Na9Ir8O24 (R-3) | r²SCAN | crystal density 6.95 g cm⁻³ | formation energy ΔE_cp relative to the most competing phases 28 meV/atom | cohesion energy 4.49 eV per atom | Fermi-level density of states 0.28 per eV per atom
Co3Ni2Ge3B (P63/mcm) | r²SCAN | ΔE_f -0.05 eV per atom
Mg3HfPd4Cd2 (C2/m), (100) surface plane, sites: 2 | RPA, on RPBE's structures (remark: relaxed again to a volume 9% larger than its try's) | RPA adsorption energy of H -0.16 eV
Mg11GaSe8S4 (P1), (1-10) surface plane | r²SCAN | surface energy per unit area 0.52 J/m2
Ti10Si3B17 (Cmcm) | PBEsol | crystal density 4.51 g cm⁻³ | formation energy ΔE_cp relative to the most competing phases 34 meV/atom | Fermi-level density of states 0.17 per eV per atom
Y2NiSb2 (P-4m2), (001) surface plane | r²SCAN | r2SCAN energy change on adsorption of H2 without dissociation -0.15 eV
SrCeGd11Cu3O24 (P1), (01-1) surface plane | r²SCAN | surface energy per unit area 0.84 J/m2
HgGaF5 (C2/c) | r2SCAN+rVV10 | ΔE_f -2.35 eV per atom
Zr4BN (P-4m2), (001) surface plane | r²SCAN | surface energy per unit area 1.63 J/m2
K4W3Mo3O20 (P21) | r2SCAN+U+rVV10 | atomic volume 14.5 Å³ per atom
barium fluorosilicate (BaSiF6) (R-3m) | HSE06 | calculated band gap 10.17 eV
AlB2-type VB2 (P6/mmm), (11-22) surface | r²SCAN | surface energy per unit area 2.36 J/m2
Ca4ZrN4 (I4/m) | r2SCANh | calculated band gap 0.00 eV
ordered W0.5Mo0.5O3 (Pmn21) | r2SCAN+U+rVV10 | incompressibility 71 GPa
Ca2TiGeO6 (P21/c) | r²SCAN | modulus of rigidity 117 GPa | elastic modulus (E) 293 GPa
Ni3In2Sb (P3m1), (0001) surface | the study of adsorption in HSE06 (starting from r2SCAN's structures) | DFT-HSE06 adsorption energy of atomic hydrogen -0.47 eV | DFT-HSE06 adsorption energy of atomic sulfur -0.76 eV | HSE06 adsorption energy of H relative to that of S 0.29 eV
Cd3Zn7Al4Se15 (Cm) | HSE06 | calculated lowest direct bandgap 2.60 eV
BaCu2O4 (Imma), face: (0 3 1) | r2SCAN+U | weighted surface energy of the Wulff shape 0.59 J/m2 | Wulff area fraction of the main facet family 81 % | flatness of the Wulff construction 1.01 | sphericity of the Wulff shape 0.75 | E_f of a 5 nm nanoparticle -1.289 eV per atom | {031} Wulff area fraction 0.0 %
SrLaScIrSiO3 (P4/nmm) | r²SCAN | incompressibility 135 GPa
thallium(I) sulfide (Tl2S) (P63/mmc) | r2SCAN+rVV10 | ΔE_f -0.39 eV per atom [experiment: Tl2S (R-3): formation enthalpy = -97.1 kJ/mol, or -0.335 eV/atom (298 K)]
Si3As (P-3m1) | r2SCAN+rVV10 | ΔE_f -0.03 eV per atom
Rb2GdLuO4 (P2/m) | HSE06 | highest magnetic moment on any atom 6.88 Bohr magnetons | volume magnetization μ_0M 0.00 T | E(lowest non-FM order) − E(FM) -1 meV per magnetic atom
indium(III) selenide (In2Se3) (Cmc21) | r²SCAN | modulus of rigidity 10 GPa | elastic modulus (E) 26 GPa
Cu6HfWTe4Se4 (F-43m), (100) surface plane | r²SCAN (remark: may be polar) | surface energy per unit area 0.52 J/m2
K3NaCu4Se4 (P-3m1) | optB86b-vdW | ΔE_f -0.69 eV per atom
Cd2Zn4(NH2)3F9 (Cmc21) | derived from HSE06, and from the study of self-trapping (r2SCAN, with the carrier's self-interaction removed), with any spin-orbit correction | calculated band gap (including any spin-orbit correction) minus the self-trapped hole level depth 1.82 eV
Ti16O31 (C2/m) | r²SCAN | Wulff area fraction of the main facet family 46 % | flatness of the Wulff construction 1.1 | E_f of a 5 nm nanoparticle -3.202 eV per atom
Sm3Re2O9 (P-1) | r²SCAN | atomic volume 13.0 Å³ per atom [experiment: volume = 12.95 Å³/atom (diffraction)]
As2S9 (R32) | r2SCAN+rVV10, without spin-orbit coupling, over all directions | electron effective mass m* 1.45 m₀
LuTiO3 (Pnma), (100) surface plane | r2SCAN+U | energy of adsorption of CO at a metal or metalloid ion site -1.30 eV
MnB3 (C2/m) | r²SCAN | net magnetization 0.00 Bohr magnetons per atom
AlB2-type niobium diboride | r²SCAN | weighted surface energy of the Wulff shape 1.80 J/m2 | flatness of the Wulff construction 1.04 | elongation ratio of the Wulff shape 1 | sphericity of the Wulff shape 0.88 | E_f of a 5 nm nanoparticle -0.618 eV per atom